With DFT-r2SCAN, we obtain for MgTaRu2 (P4/mmm) (remark: metallic, and in good metals electrons carry most of the heat) a bulk-to-shear modulus ratio of 1.95, a P-wave velocity VP of 5.28 km/s, a transverse sound velocity of 2.91 km/s, a mean sound speed of 3.25 km/s, a Debye temperature TD of 389 K and a minimal lattice thermal conductivity (k_min) of 1.0 W/m-K.
Calculations on Ni21Sn2B6 (Fm-3m) with DFT-r2SCAN (remark: metallic, and in good metals electrons carry most of the heat) yield a bulk-to-shear modulus ratio of 2.72, a P-wave velocity VP of 6.30 km/s, a transverse sound velocity of 3.13 km/s, a mean sound speed of 3.51 km/s, a Debye temperature TD of 487 K and a minimal lattice thermal conductivity (k_min) of 1.5 W/m-K.
With DFT-r2SCAN, we obtain for ZrAuZn11 (C2/m) (remark: metallic, and in good metals electrons carry most of the heat) a bulk-to-shear modulus ratio of 1.89, a P-wave velocity VP of 4.71 km/s, a transverse sound velocity of 2.62 km/s, a mean sound speed of 2.92 km/s, a Debye temperature TD of 352 K and a minimal lattice thermal conductivity (k_min) of 0.91 W/m-K.
Calculations on Nb₄Co₂C (No. 227) with DFT-r2SCAN (remark: metallic, and in good metals electrons carry most of the heat) yield a bulk-to-shear modulus ratio of 2.16, a P-wave velocity VP of 6.47 km/s, a transverse sound velocity of 3.47 km/s, a mean sound speed of 3.87 km/s, a Debye temperature TD of 476 K and a minimal lattice thermal conductivity (k_min) of 1.3 W/m-K.
With DFT-r2SCAN, we obtain for TbCo12B6 (R-3m) (remark: metallic, and in good metals electrons carry most of the heat) a bulk-to-shear modulus ratio of 1.83, a P-wave velocity VP of 6.71 km/s, a transverse sound velocity of 3.77 km/s, a mean sound speed of 4.20 km/s, a Debye temperature TD of 585 K and a minimal lattice thermal conductivity (k_min) of 1.7 W/m-K.
With r2SCAN+U, we obtain for CaFeV(P₂O₇)₂ (No. 1) a bulk-to-shear modulus ratio of 1.75, a P-wave velocity VP of 6.01 km/s, a transverse sound velocity of 3.42 km/s, a mean sound speed of 3.81 km/s, a Debye temperature TD of 488 K and a minimal lattice thermal conductivity (k_min) of 1.3 W/m-K.
Calculations on ZnSbF₅ (No. 15) with DFT-r2SCAN yield a bulk-to-shear modulus ratio of 2.66, a P-wave velocity VP of 3.71 km/s, a transverse sound velocity of 1.86 km/s, a mean sound speed of 2.08 km/s, a Debye temperature TD of 253 K and a minimal lattice thermal conductivity (k_min) of 0.69 W/m-K.
Calculations on SrAg6In4 (P-6) with DFT-r2SCAN (remark: metallic, and in good metals electrons carry most of the heat) yield a bulk-to-shear modulus ratio of 4.09, a P-wave velocity VP of 3.30 km/s, a transverse sound velocity of 1.42 km/s, a mean sound speed of 1.60 km/s, a Debye temperature TD of 170 K and a minimal lattice thermal conductivity (k_min) of 0.43 W/m-K.
Calculations on Bi₂Te₃ (No. 164) with r2SCAN+rVV10 yield a bulk-to-shear modulus ratio of 1.97, a P-wave velocity VP of 2.52 km/s, a transverse sound velocity of 1.39 km/s, a mean sound speed of 1.55 km/s, a Debye temperature TD of 140 K and a minimal lattice thermal conductivity (k_min) of 0.27 W/m-K. As measured, Bi2Te3 (R-3m) has a longitudinal speed of sound of 2600 m/s, or 2.6 km/s (bulk reference value), a transverse speed of sound of 1.55 km/s (polycrystal, 300 K, resonant ultrasound), a mean speed of sound of 1.778 km/s (continuous-wave resonance) and a Debye temperature of 155 K (calorimetric, low-temperature limit).
Calculations on La3Co4Zn2 (C2/m) with DFT-r2SCAN (remark: metallic, and in good metals electrons carry most of the heat) yield a bulk-to-shear modulus ratio of 4.11, a P-wave velocity VP of 3.58 km/s, a transverse sound velocity of 1.53 km/s, a mean sound speed of 1.73 km/s, a Debye temperature TD of 190 K and a minimal lattice thermal conductivity (k_min) of 0.50 W/m-K.
Calculations on C₁₀H₁₄ (No. 14) with r2SCAN+rVV10 yield a bulk-to-shear modulus ratio of 2.32, a P-wave velocity VP of 3.49 km/s, a transverse sound velocity of 1.83 km/s, a mean sound speed of 2.04 km/s, a Debye temperature TD of 300 K and a minimal lattice thermal conductivity (k_min) of 0.97 W/m-K.
Calculations on Cs₂LiVS₄ (No. 70) with r2SCAN+rVV10 yield a bulk-to-shear modulus ratio of 2.24, a P-wave velocity VP of 2.99 km/s, a transverse sound velocity of 1.58 km/s, a mean sound speed of 1.77 km/s, a Debye temperature TD of 169 K and a minimal lattice thermal conductivity (k_min) of 0.35 W/m-K.
Calculations on TmNiIn (No. 189) with DFT-r2SCAN (remark: metallic, and in good metals electrons carry most of the heat) yield a bulk-to-shear modulus ratio of 2.88, a P-wave velocity VP of 3.83 km/s, a transverse sound velocity of 1.87 km/s, a mean sound speed of 2.10 km/s, a Debye temperature TD of 233 K and a minimal lattice thermal conductivity (k_min) of 0.59 W/m-K.
With r2SCAN+rVV10, we obtain for Sr3Ga2Sb4 (C2/c) a bulk-to-shear modulus ratio of 1.78, a P-wave velocity VP of 3.66 km/s, a transverse sound velocity of 2.07 km/s, a mean sound speed of 2.30 km/s, a Debye temperature TD of 215 K and a minimal lattice thermal conductivity (k_min) of 0.43 W/m-K.
Calculations on Ca₂Pt₃O₈ (No. 166) with DFT-r2SCAN yield a bulk-to-shear modulus ratio of 2.85, a P-wave velocity VP of 5.05 km/s, a transverse sound velocity of 2.47 km/s, a mean sound speed of 2.78 km/s, a Debye temperature TD of 350 K and a minimal lattice thermal conductivity (k_min) of 1.0 W/m-K.
With DFT-r2SCAN, we obtain for Hf₃NbO (No. 221) (remark: metallic, and in good metals electrons carry most of the heat) a bulk-to-shear modulus ratio of 2.02, a P-wave velocity VP of 4.70 km/s, a transverse sound velocity of 2.57 km/s, a mean sound speed of 2.87 km/s, a Debye temperature TD of 328 K and a minimal lattice thermal conductivity (k_min) of 0.81 W/m-K.
With r2SCAN+rVV10, we obtain for Sr2CuAuSb2 (P-6m2) a bulk-to-shear modulus ratio of 1.59, a P-wave velocity VP of 3.84 km/s, a transverse sound velocity of 2.25 km/s, a mean sound speed of 2.49 km/s, a Debye temperature TD of 248 K and a minimal lattice thermal conductivity (k_min) of 0.52 W/m-K.
With DFT-r2SCAN, we obtain for BaSr₂MgSi₂O₈ (No. 164) a bulk-to-shear modulus ratio of 1.58, a P-wave velocity VP of 6.57 km/s, a transverse sound velocity of 3.85 km/s, a mean sound speed of 4.27 km/s, a Debye temperature TD of 539 K and a minimal lattice thermal conductivity (k_min) of 1.4 W/m-K.
With r2SCAN+U, we obtain for CoIn₂GeO₆ (No. 146) a bulk-to-shear modulus ratio of 2.38, a P-wave velocity VP of 6.27 km/s, a transverse sound velocity of 3.26 km/s, a mean sound speed of 3.64 km/s, a Debye temperature TD of 486 K and a minimal lattice thermal conductivity (k_min) of 1.4 W/m-K.
Calculations on ThFe₅ (No. 191) with DFT-r2SCAN (remark: metallic, and in good metals electrons carry most of the heat) yield a bulk-to-shear modulus ratio of 2.21, a P-wave velocity VP of 4.72 km/s, a transverse sound velocity of 2.51 km/s, a mean sound speed of 2.80 km/s, a Debye temperature TD of 336 K and a minimal lattice thermal conductivity (k_min) of 0.88 W/m-K.
With DFT-r2SCAN, we obtain for Mg₄NiGa₃ (No. 25) (remark: metallic, and in good metals electrons carry most of the heat) a bulk-to-shear modulus ratio of 1.84, a P-wave velocity VP of 4.96 km/s, a transverse sound velocity of 2.78 km/s, a mean sound speed of 3.10 km/s, a Debye temperature TD of 354 K and a minimal lattice thermal conductivity (k_min) of 0.86 W/m-K.
Calculations on LiPd₇ (No. 225) with DFT-r2SCAN (remark: metallic, and in good metals electrons carry most of the heat) yield a bulk-to-shear modulus ratio of 2.76, a P-wave velocity VP of 4.73 km/s, a transverse sound velocity of 2.34 km/s, a mean sound speed of 2.62 km/s, a Debye temperature TD of 320 K and a minimal lattice thermal conductivity (k_min) of 0.88 W/m-K.
Calculations on BiAuO₃ (No. 62) with r2SCAN+rVV10 yield a bulk-to-shear modulus ratio of 2.21, a P-wave velocity VP of 3.21 km/s, a transverse sound velocity of 1.71 km/s, a mean sound speed of 1.91 km/s, a Debye temperature TD of 233 K and a minimal lattice thermal conductivity (k_min) of 0.62 W/m-K.
With r2SCAN+U, we obtain for NiMnAsO6 (P-31c) (remark: metallic, and in good metals electrons carry most of the heat) a bulk-to-shear modulus ratio of 1.92, a P-wave velocity VP of 7.30 km/s, a transverse sound velocity of 4.05 km/s, a mean sound speed of 4.51 km/s, a Debye temperature TD of 631 K and a minimal lattice thermal conductivity (k_min) of 1.9 W/m-K.
With DFT-r2SCAN, we obtain for Rh₄Ir₅ (No. 139) (remark: metallic, and in good metals electrons carry most of the heat) a bulk-to-shear modulus ratio of 1.63, a P-wave velocity VP of 5.79 km/s, a transverse sound velocity of 3.36 km/s, a mean sound speed of 3.73 km/s, a Debye temperature TD of 461 K and a minimal lattice thermal conductivity (k_min) of 1.2 W/m-K.
With DFT-r2SCAN, we obtain for Sc₇Cl₁₀ (No. 12) a bulk-to-shear modulus ratio of 1.43, a P-wave velocity VP of 3.72 km/s, a transverse sound velocity of 2.24 km/s, a mean sound speed of 2.48 km/s, a Debye temperature TD of 254 K and a minimal lattice thermal conductivity (k_min) of 0.54 W/m-K.
With r2SCAN+rVV10, we obtain for Ba₂Cu₂HfSe₅ (No. 12) a bulk-to-shear modulus ratio of 1.87, a P-wave velocity VP of 3.73 km/s, a transverse sound velocity of 2.08 km/s, a mean sound speed of 2.32 km/s, a Debye temperature TD of 238 K and a minimal lattice thermal conductivity (k_min) of 0.52 W/m-K.
Calculations on Ba₂Cu₃ZnF₁₄ (No. 15) with DFT-r2SCAN yield a bulk-to-shear modulus ratio of 2.92, a P-wave velocity VP of 4.52 km/s, a transverse sound velocity of 2.19 km/s, a mean sound speed of 2.46 km/s, a Debye temperature TD of 315 K and a minimal lattice thermal conductivity (k_min) of 0.91 W/m-K.
Calculations on KC₄O₃SF₉ (No. 2) with r2SCAN+rVV10 yield a bulk-to-shear modulus ratio of 2.28, a P-wave velocity VP of 3.37 km/s, a transverse sound velocity of 1.77 km/s, a mean sound speed of 1.98 km/s, a Debye temperature TD of 255 K and a minimal lattice thermal conductivity (k_min) of 0.72 W/m-K.
With DFT-r2SCAN, we obtain for Y₃ScS₆ (No. 148) a bulk-to-shear modulus ratio of 2.66, a P-wave velocity VP of 5.65 km/s, a transverse sound velocity of 2.82 km/s, a mean sound speed of 3.17 km/s, a Debye temperature TD of 325 K and a minimal lattice thermal conductivity (k_min) of 0.74 W/m-K.
With DFT-r2SCAN, we obtain for Mg₆Rh₅Ga (No. 71) (remark: metallic, and in good metals electrons carry most of the heat) a bulk-to-shear modulus ratio of 2.15, a P-wave velocity VP of 5.29 km/s, a transverse sound velocity of 2.83 km/s, a mean sound speed of 3.16 km/s, a Debye temperature TD of 382 K and a minimal lattice thermal conductivity (k_min) of 1.0 W/m-K.
Calculations on Ba₇IrAu₃ (No. 8) with DFT-r2SCAN (remark: metallic, and in good metals electrons carry most of the heat) yield a bulk-to-shear modulus ratio of 2.74, a P-wave velocity VP of 2.17 km/s, a transverse sound velocity of 1.07 km/s, a mean sound speed of 1.20 km/s, a Debye temperature TD of 105 K and a minimal lattice thermal conductivity (k_min) of 0.20 W/m-K.